Task: estimate the PBE result for ScGaAlN₃ in P3m1 (keeping the ScInAlN₃ lattice).
Answer: directionally averaged hole effective mass (harmonic mean) 0.662 m0

Task: estimate the MACE-MPA-0 (machine-learned potential) result for BaCu2O2 in I4/mmm.
Answer: volume 14.4 Å³ per atom
Measurements on BaCu2O2 (I41/amd) find a volume of 16.48 Å³/atom (diffraction).